1. NbPtSi (F-43m): MACE-MPA-0 (machine-learned potential) (remark: without LO-TO splitting) highest optical phonon frequency at Γ 240 cm-1
2. Li₂TaNbO₆ (R3), at p = 2.5 GPa: rev-vdW-DF2 (remark: doubtful) electron band mass 2.89 m_0
3. cubic perovskite potassium niobium oxide, (001) biaxial strain, ε = -1%: HSE06@PBE computed direct band gap 4.081 eV
4. TlAu₇O₄ (C2/m): GGA-PBEsol heat of formation 0.02 eV/atom
5. TaMoGeSi₃ (Amm2), (001) biaxial strain, ε = +0.75%: GGA-PBEsol density of electronic states g(E) within roughly 0.2 eV on either side of the Fermi level 0.267 states/eV per atom, energy relative to the unstrained structure 2.057 meV atom⁻¹, average in-plane normal stress (+ tensile, − compressive) 3.115 GPa
6. Cd₂ZnSTe₂ (Imm2), (001) biaxial strain, ε = +1%: PBE+D3 computed band gap 0.57 eV
7. TiZr2TaSi4 (Pmmm): PET-OMAD-S (machine-learned potential) heat of formation -0.53 eV/atom
8. Cs2SrSiO4 (P-3m1): MACE-MPA-0 (machine-learned potential) elastic stiffness coefficient c11 64.69 GPa, elastic stiffness coefficient c12 107.3 GPa, elastic stiffness coefficient c13 24.18 GPa, elastic stiffness coefficient c33 13.59 GPa, elastic stiffness coefficient c44 10.81 GPa
9. Hf₂NbSiO₈ (P4̄m2), at p = 1.5 GPa: GGA-PBE unit-cell parameter a 3.497 Å, lattice constant c 10.51 Å, theoretical density 7.833 g/cm3, average nearest-neighbor distance 1.980 Å, mean distance between the niobium site and the 4 closest atoms 1.981 Å
10. manganese aluminium boride MAB phase, -0.5% [100] uniaxial strain: GGA-PBE density of electronic states g(E) within roughly 0.2 eV on either side of the Fermi level 0.505 states/eV per atom, near-EF spin polarization 31.92 %, largest local magnetic moment (spin contribution) 0.419 μ_B, energy relative to the unstrained structure 0.286 meV atom⁻¹, σ_uniaxial (tensile > 0) -1.774 GPa; vs measured: unstrained Mn2AlB2 (Cmmm): ordered moment = 0.71 μB (for Mn, 1.6 K, neutron powder diffraction)
11. KLaSn₂O₆ (P4/mmm): HSE06@PBE computed band gap 2.71 eV
12. bismuthinite (Bi2S3) (Pnma), -2.4% biaxial strain in the (001) plane: HSE06 hybrid DFT computed band gap 1.93 eV; vs measured: unstrained Bi2S3 (Pnma): band gap = 1.3 eV (direct)
13. TiMoSi₄ (P2/c): GGA-PBE density of electronic states g(E) within roughly 0.4 eV on either side of the Fermi level 0.393 states/eV per atom
14. Sn2Si3C4Ge (R3m): DFT-LDA density of electronic states g(E) within roughly 0.2 eV on either side of the Fermi level 0.097 states/eV per atom
15. LiAgH₂ (R3̄m): PBE+D3 computed band gap 0.77 eV
16. TiNbMoAl (F4̄3m): PET-OMat-S (machine-learned potential) (remark: without LO-TO splitting) highest optical phonon frequency at Γ 319 cm-1
17. GeSb2S4 (R3m), +4.5% uniaxial strain along [11-20]: rev-vdW-DF2 mean transverse strain ε_trans -1.516 %
18. Cu₂AuSn (Fm3̄m), keeping the Cu₂NiSn lattice: GGA-PBEsol density of electronic states g(E) within roughly 0.2 eV on either side of the Fermi level 0.200 states/eV per atom, average band velocity magnitude at EF 12.88 10⁵ m/s
19. Tl₅Ga₃ (C2/m): DFT-LDA electronic density of states at the Fermi level N(EF) 0.505 states/eV per atom
20. CsGeFI2 (P4/mmm): r2SCAN meta-GGA isotropic shear modulus μ (Hill approximation) 15.12 GPa, VRH Young's modulus 38.39 GPa, elastic stiffness coefficient c11 53.92 GPa, elastic stiffness coefficient c12 6.81 GPa, elastic stiffness coefficient c13 16.02 GPa
21. LaPtSn (P6̄2m): PET-OMat-S (machine-learned potential) volume per atom 24.2 Å³ per atom; vs measured: LaPtSn (Pnma): volume = 23.63 Å³/atom (diffraction)
22. Mo2S3Se, sheet, +1% biaxial strain in its plane: revPBE (remark: doubtful) ionization potential 5.33 eV
23. MgZn (Pm3̄m), at p = 5 GPa: r2SCAN meta-GGA density of electronic states g(E) within roughly 0.2 eV on either side of the Fermi level 0.280 states/eV per atom, average band velocity magnitude at EF 13.07 10⁵ m/s
24. CaF2-type nickel disilicide, -3% [001] uniaxial strain: r2SCAN meta-GGA volume per atom 12.9 Å³ per atom; vs measured: unstrained NiSi2 (Fm-3m): volume = 13.17 Å³/atom (diffraction)